Experimentally, HgS (P3121) has a highest zone-centre phonon of 342 cm⁻¹ (Raman and infrared spectroscopy). At the PBEsol+D3 level, HgS (space group P63mc, no. 186) (remark: without LO-TO splitting) shows a top zone-centre optical mode of 308 cm^-1.

At the GFN1-xTB (tight binding) level, ZrMoS4 (space group P-6m2) (-0.8% biaxial strain in the (0001) plane) (remark: doubtful: it relaxed to a cell whose proportions differ from the given one's by over 8%) shows a calculated bandgap of 0.44 eV.

According to PBE+rVV10L, VNbO4 (space group I-4m2, no. 119) (alternating spin-up and spin-down (001) planes) has a maximum atom-resolved spin moment of 1.648 μB.

At the GGA-PBEsol level, SnPbZrTiO6 (space group Pmm2, no. 25) shows an enthalpy of formation of -2.44 eV atom⁻¹.

According to WC, Ti2Mo2CN3 (space group Imm2, no. 44) has a DOS near E_F (about ±0.2 eV) of 0.358 states/eV per atom.

According to GGA-PBE, Li2HfMoO6 (space group C2, no. 5) ((010) biaxial strain, ε = -0.8%) has a ΔE vs. the undeformed cell of 0.777 meV atom⁻¹ and an average of the two in-plane principal stresses (tension taken as positive) of -0.962 GPa.

At the HSE03 level, ordered Sn1.5Ge1.5N4 (space group Pm, no. 6) ((001) biaxial strain, ε = +2.25%) shows a calculated bandgap of 1.79 eV.

At the GGA-PBE level, CdZn2S3 (space group Imm2, no. 44) shows a static relative permittivity of 9.8.